crystal & symmetry & case & lab value & theory & remark & result \\
\hline
ScB$_{2}$N$_{3}$ & P6$_{3}$/mmc & at the lattice parameters of AlB$_{2}$N$_{3}$ & - & r2SCAN+rVV10 & - & near-Fermi-level density of states (DOS, window half-width ≈ 0.4 eV) 0.580 states/eV per atom \\
CdHgBe$_{2}$S$_{4}$ & P3m1 & - & - & r²SCAN & - & average electron effective mass 0.22 m_0 \\
Ta$_{4}$Ge$_{3}$ & C2/m & - & - & SCAN & - & near-Fermi-level density of states (DOS, window half-width ≈ 0.2 eV) 0.626 states/eV per atom \\
Ga$_{5}$AlP$_{6}$ & Cm & (001)-plane biaxial strain: -2% & - & PBE0@PBE & - & calculated lowest direct bandgap 3.245 eV \\
LuIn3 & Pm-3m & - & - & GGA-PBE & doubtful & average Fermi velocity 6.999 10⁵ m/s \\
InGa$_{3}$PAs$_{3}$ & Pmm2 & - & - & WC & doubtful: the gap is so narrow that the bands may be crossed or inverted & calculated bandgap 0.1 eV \\
SnPd$_{4}$Te$_{5}$Se$_{5}$ & P3m1 & - & - & r2SCAN+rVV10 & - & cell length a 3.945 angstrom; c-axis lattice parameter 25.86 angstrom; volumetric mass density 7.514 g/cc; average nearest-neighbour interatomic distance 2.675 angstrom; min. Se–1NN distance 2.570 angstrom; largest Se–ligand distance in the first coordination shell 2.590 angstrom \\
Al$_{5}$B$_{2}$P$_{7}$ & Imm2 & - & - & PET-OMat-S+D3(BJ) (machine-learned potential) & - & Debye characteristic temperature from elastic data 618.6 K \\
Sc$_{2}$InAlO$_{6}$ & R3 & - & - & r²SCAN & - & cell length a 5.236 angstrom; c-axis lattice parameter 14.00 angstrom; volumetric mass density 4.911 g/cc; average nearest-neighbour interatomic distance 1.979 angstrom; min. O–1NN distance 1.907 angstrom; largest O–ligand distance in the first coordination shell 2.284 angstrom \\
MgAg$_{2}$V$_{2}$F$_{14}$ & C2/m & - & - & PBE+U & - & cell length a 8.808 angstrom; b 6.471 angstrom; c-axis lattice parameter 9.040 angstrom; conventional unit-cell parameter β 90.70 ° \\
gallium selenide & I4/mcm & [110] axis strained by +2.4%, remaining dimensions unchanged & unstrained GaSe (P-6m2): band gap = 1.98 eV (modulated reflectance at room temperature) & r²SCAN & - & calculated bandgap 0.3 eV \\
ordered CoSi$_{0.5}$Ge$_{0.5}$ & P4/mmm & [110] axis strained by +2%, remaining dimensions unchanged & - & LDA (VWN) & - & near-Fermi-level density of states (DOS, window half-width ≈ 0.2 eV) 0.915 states/eV per atom; average Fermi velocity 2.837 10⁵ m/s; spin polarisation of the electronic states near the Fermi level -45.25 %; maximum local spin moment 0.512 μB \\
Li$_{6}$SbBi & R$\bar{3}$m & (0001)-plane biaxial strain: -0.5% & - & SCAN & - & hole eff. mass (directional harmonic avg.) 0.226 m_0; average in-plane stress (tensile positive) -0.448 GPa \\
hexagonal potassium arsenide & - & - & - & HSE06@PBE & - & calculated bandgap 0.7 eV \\
Ti$_{3}$Cu$_{2}$Al$_{2}$ & I4mm & (001)-plane biaxial strain: -3% & - & r²SCAN & - & cell length a 2.779 angstrom; c-axis lattice parameter 26.12 angstrom; volumetric mass density 5.343 g/cc; average nearest-neighbour interatomic distance 2.616 angstrom; min. Ti–1NN distance 2.701 angstrom; largest Ti–ligand distance in the first coordination shell 2.872 angstrom \\
ZnSnS$_{3}$ & R3c & - & - & PET-OMat-S+D3(BJ) (machine-learned potential) & - & E$_{form}$ -0.5 eV per atom \\